formula  space group  case  theory  remark  result  observed
Sb$_2$Se$_2$Te  -  2D form  LDA  doubtful  electron affinity 4.94 eV  -
B1 indium(III) phosphide  -  -  PBE  without LO-TO splitting  highest zone-center phonon frequency 151 cm-1  InP (zincblende, F-43m): highest zone-centre phonon 308.2 cm⁻¹ (4.2 K, quoted from earlier work)
hexagonal cadmium(II) selenide  -  -  rVV10  -  volume 29.6 Å³/atom  volume 28.05 Å³/atom (diffraction)
Ca$_2$HfSnO$_6$  Amm2, No. 38  -  PBE  -  volume 13.9 Å³/atom  -
BaNi$_2$PAs  P4mm, No. 99  -  MACE-MPA-0 (machine-learned potential)  -  bulk modulus 82 GPa  -
stannite Cu2CdSiTe4  I-42m  at 8 GPa  PBEsol  -  calculated smallest direct gap 0.706 eV  -
HgZn4S5  R3m  -1% uniaxial strain along [1-100]  Stillinger-Weber (force field)  -  energy relative to the unstrained cell 0.428 meV/atom; uniaxial stress, positive in tension -0.627 GPa  -
V2O5  Cmcm  -  rev-vdW-DF2  -  calculated band gap 2.07 eV  V2O5 (orthorhombic, Pmmn): optical gap 2.2 eV (single crystal, optical absorption edge)
ordered Ta$_{0.5}$Nb$_{0.5}$As$_{0.5}$P$_{0.5}$  Imm2, No. 44  biaxially strained by -0.75% in the (001) plane  PBEsol  doubtful: the average over energy may be far from the value at the Fermi level itself, and can even change the other way  density of states within about 0.2 eV of the Fermi level 0.163 states/eV per atom  -
indium metal  I4/mmm, No. 139  -  PBE  -  elastic constant C44 9.47 GPa  C44 6.52 GPa (tetragonal, single crystal)
Al$_3$B$_3$N$_5$As  Cm, No. 8  -  PBEsol  -  mean electron effective mass 0.54 m_e  -
Cu$_2$GaScO$_4$  P$\bar{3}$m1, No. 164  -  PBEsol  -  mean electron effective mass 0.47 m_e  -
In$_2$GaAl$_3$Sb$_6$  Cm, No. 8  -  PBE  -  volume 32.1 Å³/atom  -
trigonal Cs3Sb2Br9  P-3m1  -  PBE  -  lattice constant a 8.150 Å; lattice constant c 9.954 Å; density 3.949 g/cm³; mean distance to the nearest neighbour 3.045 Å; shortest distance from Cs to its first shell of neighbours 4.040 Å; longest distance from Cs to its first shell of neighbours 4.122 Å  a = 7.902, c = 9.712 Å (layered vacancy-ordered perovskite, 300 K, powder XRD)
tetragonal Ruddlesden-Popper Sr$_3$Hf$_2$O$_7$  I4/mmm, No. 139  biaxially strained by -0.8% in the (001) plane  r2SCAN  -  lattice constant a 4.075 Å; lattice constant c 21.00 Å; density 6.971 g/cm³; mean distance to the nearest neighbour 2.181 Å; shortest distance from Hf to its first shell of neighbours 2.038 Å; longest distance from Hf to its first shell of neighbours 2.089 Å  -
KAgBr$_2$  P$\bar{3}$m1, No. 164  biaxially strained by +1.5% in the (0001) plane  PBEsol  -  static dielectric constant 8.6  -